First-principles data

Within G0W0 from r2SCAN (with r2SCAN's spin-orbit coupling added), Pb2Mg(BO3)2 (space group No. 12) is found to have a theoretical least direct gap by G0W0 with spin-orbit coupling of 4.46 eV and a theoretical excess of the least direct gap over the band gap by G0W0 with spin-orbit coupling of 0.37 eV.
Within r2SCAN+rVV10, Cu2MgTe2 (space group No. 166) (spin polarisation off) is found to have a volume of 21.7 Å³/atom.
Within HSE, LaScTeO6 (space group No. 163) is found to have a theoretical least direct gap of 5.45 eV.
TaNi15Cu4 (space group No. 123) was studied in r²SCAN (remark: the magnetic order is undecided), where its magnetic moment equals 0.32 μB/atom.
Within GGA-PBEsol, Hf6N5 (space group No. 12) is found to have a formation energy of -1.74 eV/atom.
Within r²SCAN, BaLa2MnO5 (space group No. 127) is found to have a magnetic moment of 0.33 μB/atom.
Measurements on MnSb2O6 (P-31m) find a volume of 12.16 Å³/atom (298 K, diffraction). Within r²SCAN, rosiaite-type manganese antimonate is found to have a volume of 12.2 Å³/atom.
Li23TlNb8O32 (space group No. 8) was studied in HSE, where its theoretical band gap equals 3.53 eV.
wurtzite-derived Zn3WN4 was studied in r2SCAN+rVV10, where its formation energy equals -0.45 eV/atom.
An oxygen interstitial in kotulskite (palladium monotelluride) (space group No. 194) was studied in r²SCAN, where its binding energy of one added O atom equals 0.03 eV, its volume that one added O atom takes up equals 14.8 Å³ and its change of the cell's net moment with one O atom added equals 0.00 μB.
Within r²SCAN, Pd5TlSi (space group No. 123) is found to have a mean energy of a set of vacancies of 0.97 eV.
Within r²SCAN, the (310) surface of Er2MgSe4 (space group Fd-3m) (remark: on (310), next to Er and Se) is found to have a barrier to splitting adsorbed H2 in r2SCAN of 0.70 eV, a barrier to splitting gaseous H2 in r2SCAN of 0.473 eV, an energy of H2's fragments side by side in r2SCAN of 0.28 eV and a transition-state energy for splitting H2 in r2SCAN of 0.47 eV.
Within r2SCAN+rVV10, Y10CoAl3 (space group No. 194) is found to have a density of 4.52 g/cm³, an energy above competing phases of 15 meV/atom, a cohesive energy of 4.50 eV/atom and a states at Fermi level of 0.79 per eV per atom.
Within r2SCAN+U, scaled to measurement, Zn5SeS4 (space group No. 119) is found to have an energy of Mn²⁺'s emission from r2SCAN+U of 2.16 eV.
Within r2SCAN+rVV10, ZrSnSe4 (space group No. 44) is found to have a formation energy of -0.95 eV/atom.
Within r2SCAN+rVV10, In32AsP31 (space group No. 215) is found to have a density of 4.78 g/cm³, an energy above competing phases of 0 meV/atom and a cohesive energy of 3.44 eV/atom.
Within r²SCAN, the (211) surface of KGaTe2 (space group I-42d) is found to have a surface energy of 0.27 J/m2.
Within r²SCAN, the NaAu4Cd2 (001) surface (space group No. 139) is found to have a surface energy of 0.86 J/m2.
The (031) surface of Ni3B (space group Pnma) (no spin) was studied in r2SCAN+rVV10, where its work function equals 5.20 eV.
Within RPA, on RPBE's structures, the CsAuZn2 (0001) surface (space group No. 160) (sites: 1) (remark: relaxed again to a c axis 6% longer than its try's) is found to have an adsorption energy of H in the RPA of -0.16 eV.
Within r²SCAN, the (13-41) surface of Li4Pd3Ga (space group R-3m) is found to have a surface energy of 1.06 J/m2.
calcium orthoborate (Ca3(BO3)2) (space group No. 167) was studied in HSE, where its theoretical least direct gap equals 6.77 eV.
perovskite lanthanum tungsten nitride was studied in r²SCAN, where its density equals 9.35 g/cm³, its energy above competing phases equals -93 meV/atom and its cohesive energy equals 6.47 eV/atom.
A platinum dopant on a gallium site in β-gallium oxide (space group No. 12) was studied in the study of a defect (r2SCAN, against HSE06's band edges, with one trapped carrier's self-interaction removed), where its defect's formation energy in mid-gap, under the growth that favours it equals 0.24 eV.